Simulation summary

trigonal In₂Zr₈C₃N₃ (P3̄m1, trigonal), point defect Hf_Zr (next to 6 C), 1/24 substitution by r²SCAN -> ΔE_sub -0.11 eV
orthorhombic CoFe₄Mn₆Ge (Amm2, orthorhombic) by PET-OMat-S (machine-learned potential) -> volume per atom 11.6 Å^3/atom
InN (F-43m), Na substituting for In, 1 in 16 by r²SCAN+D4 -> ΔE_sub 3.63 eV
tetragonal PdCo₂Sc₃(110) surface (P4/mmm, tetragonal), 4.4 Å thick layer by PBEsol+SOC -> DOS within ~0.2 eV of EF 0.959 states/eV per atom, largest atomic spin magnetic moment 0.001 Bohr magnetons
monoclinic BaH₄O₂Br₂ (C2/c, monoclinic) by HSE06 -> theoretical largest eigenvalue gap in the neighborhood of the Fermi level 5.672 eV, theoretical gap between the highest occupied and lowest unoccupied levels 5.672 eV
tetragonal Nb₃Ti₄(110) surface (I4/mmm, tetragonal), 4.6 Å thick layer by HSE06 -> theoretical VBM–CBM gap 0.00 eV
rhombohedral Sn₃AgAu₃(0001) surface (R3̄, rhombohedral), 11.5 Å thick layer by GGA-PBEsol (remark: doubtful) -> DOS within ~0.2 eV of EF 0.342 states/eV per atom
blue gold (In₂Au), (311) surface, 5.9 Å thick layer by r²SCAN -> mean nearest-neighbour (NN) spacing 2.755 Å, film thickness (nucleus to nucleus) 4.761 Å, separation of the closest pair of atoms 2.682 Å
orthorhombic TiTaHf₂O₈ (C222, orthorhombic) by r²SCAN -> theoretical VBM–CBM gap 0.55 eV
CuBSe2 (Pna21), Cl substituting for Se (site 1 of 2), 1 in 16 by GGA-PBEsol -> ΔE_sub 1.24 eV
ilmenite-type cadmium metastannate, neutral point defect Sn_Cd, simulation box of 40 atoms by DD-PBE0 -> theoretical largest eigenvalue gap in the neighborhood of the Fermi level 1.836 eV, theoretical gap between the highest occupied and lowest unoccupied levels 1.827 eV; vs expt.: undoped CdSnO3 (ilmenite, R-3): band gap = 3.07 eV
trigonal InSiTe₃ (P3̄1m, trigonal), point defect Mg_In, 1/6 substitution by r²SCAN+D3(BJ) (remark: doubtful) -> ΔE_sub -0.49 eV
Fe3B2 (Immm) by MS0 -> DOS within ~0.4 eV of EF 0.491 states/eV per atom, spin polarization near EF -40.49 %, largest atomic spin magnetic moment 2.108 Bohr magnetons
tetragonal ordered Hf₄.₅Ti₀.₅In (P4/mmm, tetragonal) by LDA -> DOS within ~0.4 eV of EF 1.104 states/eV per atom
tetragonal Al₅RhY (P4/mmm, tetragonal), neutral point defect Y_Al (11-fold site), simulation box of 56 atoms by r²SCAN (remark: doubtful) -> DOS within ~0.4 eV of EF 0.255 states/eV per atom
orthorhombic CuAlO₂ (copper aluminum dioxide) (Cmcm, orthorhombic) by r²SCAN (remark: doubtful: two programs disagree under PBEsol) -> hole eff. mass (directional harmonic avg.) 5.004 m_0; vs expt.: CuAlO2 (delafossite 3R, R-3m): hole mass = 0.9 m_e (single crystal, in the basal plane, 300 K, ARPES)
monoclinic CdAg₂SiS₃Te(010) surface (Cm, monoclinic), 3.9 Å thick layer by TM -> conduction band minimum below the vacuum level 3.61 eV
orthorhombic BiAlO₄(100) surface (Cmmm, orthorhombic), 6.5 Å thick layer by HISS+SOC -> theoretical VBM–CBM gap 0.91 eV
TiNb10 (C2/m), Mo substituting for Nb (site 1 of 5), 1 in 30 by GGA-PBEsol -> DOS within ~0.4 eV of EF 1.399 states/eV per atom
orthorhombic VTaO₅ (Pnma, orthorhombic), point defect Ge_Ta, 1/4 substitution by r²SCAN -> a 11.77 Å, unit-cell parameter b 5.481 Å, lattice parameter c 6.881 Å, ⟨d⟩ from the doped site to its 6 NNs 1.867 Å, per-atom volume change ΔV/V0 -3.576 %
monoclinic La₆As₂SbBiP₂ (C2/m, monoclinic) by GGA-PBEsol -> E_form -1.36 eV atom⁻¹
rhombohedral AgNiF₂(112̄0) surface (R3̄m, rhombohedral), 7.3 Å thick layer by HSE06 (remark: doubtful) -> WF 3.32 eV
rhombohedral ZnHg₃CdTe₅(112̄0) surface (R3m, rhombohedral), 6.8 Å thick layer by GGA-PBEsol -> conduction band minimum below the vacuum level 3.98 eV
Sr2ZnGa3Al4 (P-4m2), Cd substituting for Ga (4-fold site), 1 in 12 by HSE06 -> DOS within ~0.4 eV of EF 0.210 states/eV per atom